Task: estimate the DFT-PBEsol result for CoNi3Si8 (space group Pm-3m, No. 221) (biaxially strained by +0.75% in the (001) plane).
Answer: elastic strain energy 1.021 meV atom⁻¹ and average in-plane stress (tensile positive) 1.745 GPa

Task: estimate the GW (G0W0 from PBE) result for Janus SnSSe (space group P3m1).
Answer: theoretical band gap Eg 1.28 eV
As measured, SnSSe (alloy, P-3m1) has a band gap of 1.59 eV (nanostructure, diffuse reflectance).

Task: estimate the DFT (r2SCAN) result for Sr2ZrRuO6 (space group I4/m, No. 87) (pressurized to 1.5 GPa).
Answer: DOS within ~0.2 eV of EF 0.263 states/eV per atom, spin polarization ratio near the Fermi energy -100 % and maximum spin magnetic moment on a single atom 1.490 μ_B

Task: estimate the CHGNet 0.3.0 (machine-learned potential) result for C5Si3 (space group P3m1) (at 2 GPa).
Answer: volume 8.9 Å^3/atom